Task: estimate the r²SCAN+D3(BJ) result for ordered AlSe0.875S0.125 (Pm).
Answer: density 3.398 g/cm³, mean distance to the nearest neighbour 2.416 Å, lattice constant a 6.435 Å, lattice constant b 3.717 Å, lattice constant c 16.50 Å and β of the conventional cell 97.44 °

Task: estimate the SevenNet-0 (machine-learned potential) result for ordered Ba0.5Sr0.5Al4 (Cmmm).
Answer: bulk modulus 47 GPa

Q: What does rigid-ion Morse (force field) give for thortveitite (Sc2Si2O7) (+2% biaxial strain in the (001) plane, other dimensions held)?
A: The energy relative to the unstrained cell is 10.34 meV/atom and the mean in-plane stress, positive in tension is 6.693 GPa.

Task: estimate the PBEsol result for AlInO3 (Cm).
Answer: mean electron effective mass 0.26 electron masses

Task: estimate the PET-MAD-S 1.6 (machine-learned potential) result for VNb2TaO10 (Pm) (at 4 GPa).
Answer: volume 13 Å³ per atom

Q: What does PBEsol give for AgKCl2 (P4/mmm)?
A: The theoretical band gap is 1.2 eV.

Q: What does MACE-MPA-0 (machine-learned potential) give for Bi2TiZr2Mg (Immm) (+1% biaxial strain in the (001) plane) (remark: doubtful: it relaxed to a cell whose proportions differ from the given one's by over 8%)?
A: The volume is 23 Å³ per atom.

Task: estimate the r2SCAN result for ZnHgCdTe3 (Cm).
Answer: mean electron effective mass 0.06 electron masses

Q: What does LDA give for a sheet of CdTeMoO6 (+3% uniaxial strain in its plane, at right angles to a shortest lattice vector, other dimensions held)?
A: The electron affinity is 5.1 eV.

Task: estimate the SevenNet-0 (machine-learned potential) result for ordered TiTe0.25Se0.75 (P-6m2).
Answer: formation energy -1.0 eV per atom

Task: estimate the r2SCAN result for a sheet of Sn2WCrS8 (+4.5% biaxial strain in its plane) (remark: doubtful).
Answer: work function 4.2 eV

Q: What does WC give for a two-dimensional crystal of Nb2VTaS8 (-2.4% biaxial strain in its plane)?
A: The work function is 5.4 eV.

Task: estimate the PET-OMAD-S (machine-learned potential) result for Bi6LiSe8 (R-3) (remark: without LO-TO splitting).
Answer: highest zone-center phonon frequency 213 cm⁻¹

Task: estimate the GFN1-xTB (tight binding) result for NbSi4C5 (I-4m2) (+1% uniaxial strain along [001], other dimensions held).
Answer: theoretical band gap 0.0 eV

Q: What does LDA give for ordered GeZr0.5Ti0.5O3 (P4mm) (remark: without LO-TO splitting)?
A: The highest zone-center phonon frequency is 884 cm⁻¹.

Q: What does rev-vdW-DF2 give for t-HfO2?
A: The volume is 11 Å³ per atom.
Experiment gives HfO2 (P21/c) a volume of 11.53 Å³/atom (diffraction).

Task: estimate the PBEsol result for ordered In0.5Ga0.5AlO3 (R3).
Answer: formation energy -2.4 eV per atom

Task: estimate the PBE result for HfLi8O6 (R-3) (+1% uniaxial strain along [0001]).
Answer: hole mass (harmonic mean over directions) 1.574 m_e, energy relative to the unstrained cell 0.351 meV/atom and uniaxial stress, positive in tension 1.580 GPa

Q: What does vdW-DF-C09 give for TiNi2Sn (Fm-3m)?
A: The density of states within about 0.2 eV of the Fermi level is 0.657 states/eV per atom and the mean Fermi velocity is 3.096 10⁵ m/s.

Q: What does PBE give for TiSi2O6 (C2)?
A: The hole mass (harmonic mean over directions) is 2.748 m_e.

Q: What does PBE give for PtNbSe4 (P2/m)?
A: The density of states within about 0.2 eV of the Fermi level is 0.614 states/eV per atom.

Q: What does SevenNet-l3i5 (machine-learned potential) give for WGeSi (Cm) (+1.2% uniaxial strain along [100])?
A: The volume is 15 Å³ per atom.

Q: What does LDA give for InBAl2As4 (Pm)?
A: The lattice constant a is 5.581 Å, the lattice constant b is 3.851 Å, the lattice constant c is 7.780 Å, the density is 4.760 g/cm³, the mean distance to the nearest neighbour is 2.279 Å and the β of the conventional cell is 90.09 °.

Q: What does optB86b-vdW give for InAl2Sb3 (P3m1)?
A: The theoretical smallest direct gap is 0.549 eV.